Computed values

TaBiV2O10 (Pm, monoclinic), in the unit cell of TaNbV2O10
functional: DFT-HSE06
calculated bandgap: 1.35 eV

ordered In0.5Ga0.5P0.5Sb0.5 (R3m, rhombohedral), -1.5% (0001) biaxial strain, out-of-plane dimension fixed
functional: DFT-PBEsol
average distance from each atom to its closest neighbor: 2.495 Å
min. P–1NN distance: 2.347 Å
longest P bond length in the first coordination shell: 2.546 Å

InGaAlP3 (P3m1)
functional: revPBE
hole eff. mass (directional harmonic avg.): 0.271 m0

NiAs-type PtBi, under 1.5 GPa
functional: DFT-PBEsol
average volume per atom: 22.4 Å^3/atom
lab value: PtBi (P63/mmc) at ambient pressure: volume = 22.13 Å³/atom (diffraction)

W2CoNi (P4/mmm)
functional: PET-OMat-S (machine-learned potential)
remark: not the ground state
second-order elastic constant C11: 180.8 GPa
second-order elastic constant C12: 368.1 GPa
second-order elastic constant C13: 163.8 GPa
second-order elastic constant C33: 455.7 GPa
second-order elastic constant C44: 61.88 GPa

Al2O3 (R-3), -1% uniaxial strain along [0001]
functional: DFT-PBEsol
lattice constant a: 4.823 Å
c-axis length: 13.31 Å
ρ_calc: 3.790 g/cm³
average distance from each atom to its closest neighbor: 1.851 Å
min. O–1NN distance: 1.835 Å
longest O bond length in the first coordination shell: 2.014 Å
lab value: unstrained Al2O3 (phase not stated): density = 3980 kg/m³ (ceramic, 99.5% Al2O3)

B2NP (Cm, monoclinic), -1.2% strain applied along the [001] axis
functional: GFN1-xTB (tight binding)
average volume per atom: 9.8 Å^3/atom

NaFeO2 (C2/m, monoclinic)
functional: DFT-r2SCAN
remark: doubtful
calculated bandgap: 1.05 eV

Ni3Cu3Al2 (R-3m)
functional: DFT-PBE
remark: without LO-TO splitting
highest-frequency Γ mode without LO–TO splitting: 308 cm⁻¹

ordered Sc0.8Ga0.2N (C2/m, monoclinic)
functional: DFT-PBEsol
hole eff. mass (directional harmonic avg.): 0.432 m0
G_Hill: 139.7 GPa
polycrystalline Young's modulus (Hill): 343.7 GPa
Hill-averaged Poisson ratio: 0.231
longitudinal wave speed c_L in a polycrystal: 9.023 km/s

ordered PbMgSe0.5Te1.5 (Pmmm, orthorhombic)
functional: MACE-MPA-0 (machine-learned potential)
G_Hill: 22.43 GPa
polycrystalline Young's modulus (Hill): 57.37 GPa
Hill-averaged Poisson ratio: 0.279
longitudinal wave speed c_L in a polycrystal: 3.389 km/s
transverse acoustic velocity v_T in polycrystalline form: 1.876 km/s
θ_D from elastic constants: 200.0 K

B2 RuAl (Pm-3m, cubic), +2% strain applied along the [111] axis
functional: DFT-r2SCAN
mean density of states in a window of roughly ±0.2 eV centred on E_F: 0.766 states/eV per atom
mean magnitude of the group velocity on the Fermi surface: 5.722 10⁵ m/s
ΔE vs. the undeformed cell: 5.123 meV/atom
axial stress under uniaxial loading (tensile positive): 6.145 GPa

2H-SiC (P6_3mc, hexagonal), biaxially strained by -1.5% in the (10-10) plane
functional: GFN1-xTB (tight binding)
average volume per atom: 11.1 Å^3/atom
lab value: unstrained SiC (P63mc): volume = 10.34 Å³/atom (diffraction)

ZnTe
functional: DFT-PBE
average volume per atom: 29.5 Å^3/atom
lab value: volume = 28.22 Å³/atom (diffraction)

SnSi2Ge3 (P3m1, trigonal), biaxially strained by +2% in the (0001) plane
functional: r²SCAN+rVV10
mean density of states in a window of roughly ±0.2 eV centred on E_F: 0.024 states/eV per atom

Ba2SrTi3O9 (P4mm, tetragonal), biaxially strained by -1.2% in the (001) plane
functional: DFT-PBEsol
average volume per atom: 12.4 Å^3/atom

GeSnO3 (Amm2, orthorhombic)
functional: LAK
remark: doubtful: it includes the strain energy of another functional's geometry
enthalpy of formation: -1.47 eV/atom

WSTe (P63mc)
functional: PBE+D3(BJ)
second-order elastic constant C33: 80.52 GPa
second-order elastic constant C44: 28.58 GPa
Hill-averaged Poisson ratio: 0.182

InGaAlAs3 (P3m1, trigonal)
functional: MACE-MPA-0 (machine-learned potential)
remark: without LO-TO splitting
highest-frequency Γ mode without LO–TO splitting: 334 cm⁻¹

CaZrPd4Bi2 (R-3m, rhombohedral), biaxially strained by +0.5% in the (0001) plane
functional: PET-MAD-S 1.6 (machine-learned potential)
average volume per atom: 20.7 Å^3/atom

CuCoSeTe, freestanding sheet, in the unit cell of FeCoSeTe
functional: DFT (LDA)
net magnetic moment μ: 0.51 Bohr magnetons per atom

Ba3ZrTi2O9 (P4mm), at 10 GPa
functional: DFT-PBEsol
average volume per atom: 12.6 Å^3/atom

SiSn (Pm-3m)
functional: MACE-MPA-0 (machine-learned potential)
enthalpy of formation: 0.46 eV/atom

YLuO3 (R32)
functional: DFT-PBE
remark: doubtful
hole eff. mass (directional harmonic avg.): 1.974 m0